First-principles data

LiFeCl4 in I-4 by HSE06 hybrid DFT → calculated widest gap near the Fermi level 3.552 eV, calculated gap between filled and empty levels 3.552 eV, largest spin moment on one atom 4.020 μB
In3Sc2YN6 in Pmmm by DD-r2SCANH → calculated widest gap near the Fermi level 1.251 eV, calculated gap between filled and empty levels 1.251 eV
SnGe3O8 in P2/m, neutral missing O atom (v_O) (site 4 of 4), 48-atom supercell by HSE06 hybrid DFT → calculated widest gap near the Fermi level 2.048 eV, calculated gap between filled and empty levels 2.048 eV
beta-HgS in F-43m, Bi substituting for Hg, 1 in 16 by HSE06 hybrid DFT → calculated widest gap near the Fermi level 0.880 eV, calculated gap between filled and empty levels 0.000 eV; vs experiment: HgS (F-43m): optical gap = 0.54 eV (film, absorption edge from transmission and reflection)
Cs2GeSe4 in P-1, neutral missing Ge atom (v_Ge), 28-atom supercell by WC → calculated widest gap near the Fermi level 1.040 eV, calculated gap between filled and empty levels 1.040 eV
Cd4BeSe5 in I-4 by DD-RSH-CAM → calculated widest gap near the Fermi level 2.319 eV, calculated gap between filled and empty levels 2.319 eV
VInCaF6 in P312 by HLE17 (remark: doubtful) → calculated widest gap near the Fermi level 1.249 eV
MgC2 (magnesium acetylide) in P42/mnm, Ti substituting for Mg (Ti_Mg), substitution level 1/16 by DD-RSH-CAM (remark: doubtful) → calculated widest gap near the Fermi level 2.303 eV